Calculated properties

## YSc2In2N5 [R3m], ε_[11-20] = +0.75%, uniaxial
PET-OMAD-S (machine-learned potential) results
volume: 12.4 Å³/atom

## zincblende FeO [F-43m]
PBE results
remark: not the ground state
volume: 12.2 Å³/atom
measured: FeO (R-3m): volume = 10.05 Å³/atom (10 K, diffraction)

## CeTi2Ga2Sb [P4mm]
PBE results
volume: 21.6 Å³/atom

## LiAg2 [P-3m1]
optB88-vdW results
volume: 17.1 Å³/atom

## PbCdSSe [P3m1]
LDA results
volume: 30.6 Å³/atom

## Ba2SbNbO6 [Pmm2]
rev-vdW-DF2 results
volume: 15.2 Å³/atom

## SiWO5 [Pm]
PBE results
volume: 14.0 Å³/atom

## Eu5Ir3Pb2 [I2_13]
PBE+U results
volume: 28.2 Å³/atom

## rammelsbergite (NiAs2)
PBE results
volume: 16.9 Å³/atom
measured: volume = 16.29 Å³/atom (diffraction)

## GaAl5P6 [Pmm2]
PBEsol results
volume: 20.4 Å³/atom

## rhombohedral KNbO3 [R3m]
MACE-MPA-0 (machine-learned potential) results
volume: 13.7 Å³/atom
measured: KNbO3 (P4mm): volume = 12.98 Å³/atom (diffraction)

## In3AlN2As2 [Cmm2]
r2SCAN results
volume: 19.7 Å³/atom

## MgLiBi [F-43m]
SevenNet-0 (machine-learned potential) results
volume: 24.1 Å³/atom

## SnS2 [I-42d]
PET-OMAD-S+D3(BJ) (machine-learned potential) results
volume: 24.5 Å³/atom

## WMoS2Te2 [P3m1]
PET-OMat-S+D3(BJ) (machine-learned potential) results
volume: 20.4 Å³/atom

## MnFeP8 [Cc]
PBE results
volume: 14.8 Å³/atom

## Ni2CuSn [F-43m], at 1.5 GPa
r2SCAN results
volume: 12.9 Å³/atom
measured: Ni2CuSn (Fm-3m) at ambient pressure: volume = 13.05 Å³/atom (diffraction)

## cubic CdF2, ε_[110] = -4.5%, uniaxial
vdW-DF-C09 results
volume: 13.1 Å³/atom
measured: unstrained CdF2 (Fm-3m): volume = 13.03 Å³/atom (diffraction)

## Na4MgCu [I422]
WC results
volume: 27.5 Å³/atom

## SrHg2SnO5 [P3m1]
revPBE+D3(BJ) results
volume: 14.6 Å³/atom

## Ta4NiAl11 [C222], +1% (001) biaxial strain
SevenNet-0 (machine-learned potential) results
volume: 15.8 Å³/atom

## smithsonite (ZnCO3) [R-3c], at a pressure of 5 GPa
PBEsol results
volume: 9.0 Å³/atom
measured: ZnCO3 (R-3c) at ambient pressure: volume = 9.39 Å³/atom (diffraction)

## Ti2VCu3 [P3m1], at a pressure of 6 GPa
SevenNet-0 (machine-learned potential) results
volume: 13.3 Å³/atom

## tetragonal HfO2, at a pressure of 4 GPa
PET-OMat-S (machine-learned potential) results
volume: 11.0 Å³/atom
measured: HfO2 (P21/c) at ambient pressure: volume = 11.53 Å³/atom (diffraction)

## Ta3NbN4O4 [Cm], -2% (100) biaxial strain
SevenNet-l3i5 (machine-learned potential) results
volume: 13.6 Å³/atom

## D022-TiGa3 [I4/mmm], +0.8% biaxial strain in the (100) plane
PBE results
volume: 16.2 Å³/atom
measured: unstrained TiGa3 (I4/mmm): volume = 15.67 Å³/atom (diffraction)

## SiI3 [C2/m]
LDA results
volume: 38.4 Å³/atom
measured: SiI3 (R-3): volume = 40.90 Å³/atom (173 K, diffraction)

## ordered PdGe0.25Si0.75 [Pm]
r2SCAN results
volume: 15.1 Å³/atom

## TaSi5C6 [R3]
PBE results
volume: 11.1 Å³/atom

## TiTaAl6 [Cmmm], -1% (001) biaxial strain
PET-MAD-S 1.6 (machine-learned potential) results
volume: 15.3 Å³/atom

## ZnI2O6 [P2_1], -1.5% (001) biaxial strain
AM05 results
remark: doubtful: it relaxed to a cell whose proportions differ from the given one's by over 8%
volume: 13.6 Å³/atom

## Sr2TiNbO6 [P4/mmm], +1% (001) biaxial strain
SevenNet-0 (machine-learned potential) results
volume: 13.2 Å³/atom